First-principles data

ordered W0.5Mo0.5S2 (P-6m2) / PET-OMat-S+D3(BJ) (machine-learned potential) / volume 17.6 Å³ per atom
F2NbS (P4/mmm) / PET-MAD-S 1.6 (machine-learned potential) / volume 19.5 Å³ per atom
CuGaSeS (P-4), 2 + 2 superlattice / PET-OMAD-S (machine-learned potential) / volume 19.8 Å³ per atom
AsCoNiP (P3m1), periodic 1/1 multilayer / SevenNet-0 (machine-learned potential) / volume 13.0 Å³ per atom
WTeO6 (R32), 2 + 2 superlattice / SevenNet-0 (machine-learned potential) / volume 12.8 Å³ per atom
PtSiTi (F-43m) / DFT-LDA / volume 16.4 Å³ per atom
ordered Zr0.5Ti0.5Si0.5Ge0.5 (Pm) / GGA-PBE / volume 17.0 Å³ per atom
ordered Sr3Sn0.5Ge0.5O (Pmma), periodic 2/2 multilayer / MACE-MPA-0+D3(BJ) (machine-learned potential) / volume 25.7 Å³ per atom
MoSSe (P63mc) / PET-OMat-S+D3(BJ) (machine-learned potential) / volume 18.5 Å³ per atom
CdN2Si (P3m1) / GGA-PBEsol / volume 12.0 Å³ per atom
Cu3Sn (P6_3/mmc) / GGA-PBE / volume 14.7 Å³ per atom [observed: Cu3Sn (Cmcm): volume 14.29 Å³/atom (293 K, diffraction)]
ordered CsTaSe1.5S1.5 (P3m1), periodic 1/1 multilayer / GGA-PBEsol / volume 28.5 Å³ per atom
Fe4Ni2PdPt (P4/mmm), periodic 2/2 multilayer / EAM (force field) / volume 12.1 Å³ per atom
ordered Sc0.5Al0.5BN2 (P3m1), periodic 1/1 multilayer / GGA-PBEsol / volume 9.0 Å³ per atom
CdI6Rb2Sn (P4/m) / GGA-PBE / volume 44.6 Å³ per atom
hcp Hf (P63/mmc) / SCAN / volume 21.5 Å³ per atom [observed: volume 22.35 Å³/atom (diffraction)]
hexagonal GaN / RPBE / volume 12.4 Å³ per atom [observed: volume 11.52 Å³/atom (diffraction)]
ordered Zn0.25Cd0.25Hg0.5S (Pm), periodic 1/1 multilayer / PET-MAD-S 1.6 (machine-learned potential) / volume 24.2 Å³ per atom
PbSn (P4/mmm), periodic 1/1 multilayer / PET-OMat-S (machine-learned potential) / volume 30.1 Å³ per atom
Ta2CuAgS4 (P3m1), 2 + 2 superlattice / GGA-PBE / volume 17.4 Å³ per atom
GaInO3 (Cm) / GGA-PBEsol / volume 12.0 Å³ per atom [observed: GaInO3 (P63/mmc): volume 11.42 Å³/atom (diffraction)]
AlSe4V (P2/m) / PBE+D3(BJ) / volume 20.2 Å³ per atom
ordered In0.5Al0.25Ga0.25N (Pm), periodic 2/2 multilayer / GGA-PBEsol / volume 13.0 Å³ per atom
C2CrFe (P-6m2) / PET-OMat-S (machine-learned potential) / volume 9.5 Å³ per atom
anatase HfO2 (I41/amd) / SevenNet-l3i5 (machine-learned potential) / volume 14.2 Å³ per atom [observed: HfO2 (P21/c): volume 11.53 Å³/atom (diffraction)]
Ti2NbVCr2N6 (P-3m1), 2 + 2 superlattice / PET-OMat-S (machine-learned potential) / volume 9.4 Å³ per atom
AsGaScV (Pmn2_1) / GGA-PBEsol / volume 16.1 Å³ per atom
HfN2W (P-6m2) / GGA-PBEsol / volume 10.8 Å³ per atom
ordered TiSi0.5Ge0.5 (Pmmm) / GGA-PBE / volume 15.5 Å³ per atom
MoNbSe4 (Cm) / r²SCAN+D3(BJ) / volume 21.0 Å³ per atom
Hf3Zr3C2N2 (R-3), 2 + 2 superlattice / PET-OMat-S (machine-learned potential) / volume 14.7 Å³ per atom
AlSbTi2 (Pmmm) / GGA-PBE / volume 17.8 Å³ per atom